Task: estimate the PET-MAD-S 1.6 (machine-learned potential) result for TiTa2Nb3N6 in P3m1 (+0.8% biaxial strain in the (0001) plane).
Answer: cell volume per atom 10.8 A^3/atom

Q: What does PET-MAD-S 1.6 (machine-learned potential) give for alpha-CaGe2 (+1% biaxial strain in the (0001) plane)?
A: The cell volume per atom is 23.8 A^3/atom.

Task: estimate the PBE+D3(BJ) result for alpha-MgCl2 in R-3m.
Answer: cell volume per atom 22.0 A^3/atom
Experimentally, it has a volume of 21.88 Å³/atom (diffraction).

Q: What does DFT-PBEsol give for B2 AlCo in Pm-3m?
A: The cell volume per atom is 11.2 A^3/atom.

Q: What does DFT-PBE give for rutile MgF2 in P42/mnm (+1.5% biaxial strain in the (001) plane)?
A: The cell volume per atom is 11.5 A^3/atom.
When unstrained MgF2 (P42/mnm) is measured, the volume is 10.87 Å³/atom (diffraction).

Q: What does PET-MAD-S 1.6 (machine-learned potential) give for La3YO6 in P3m1 (+0.5% biaxial strain in the (0001) plane)?
A: The cell volume per atom is 15.7 A^3/atom.

Q: What does MACE-MPA-0 (machine-learned potential) give for SrRuO3 in I4/mcm (-1.2% uniaxial strain along [110])?
A: The cell volume per atom is 12.5 A^3/atom.
Measurements on unstrained SrRuO3 (Pnma) find a volume of 12.08 Å³/atom (diffraction).

Q: What does DFT-PBEsol give for YBa2NbO6 in P4/mmm?
A: The cell volume per atom is 15.0 A^3/atom.
As measured, YBa2NbO6 (Fm-3m) has a volume of 14.99 Å³/atom (diffraction).

Task: estimate the DFT-PBE result for KAsF6 in R-3 (remark: doubtful).
Answer: cell volume per atom 17.6 A^3/atom
In experiments on KAsF6 (R-3m), the volume is 14.11 Å³/atom (diffraction).

Task: estimate the DFT-PBEsol result for corundum-type Ti2O3 in R-3c (+3% biaxial strain in the (0001) plane).
Answer: cell volume per atom 10.5 A^3/atom
In the lab, unstrained Ti2O3 (R-3c) shows a volume of 10.44 Å³/atom (diffraction).

Task: estimate the MACE-MPA-0 (machine-learned potential) result for AuSn8Sb in C222.
Answer: cell volume per atom 27.9 A^3/atom

Task: estimate the GFN1-xTB (tight binding) result for Ge7Si in Cmm2.
Answer: cell volume per atom 24.0 A^3/atom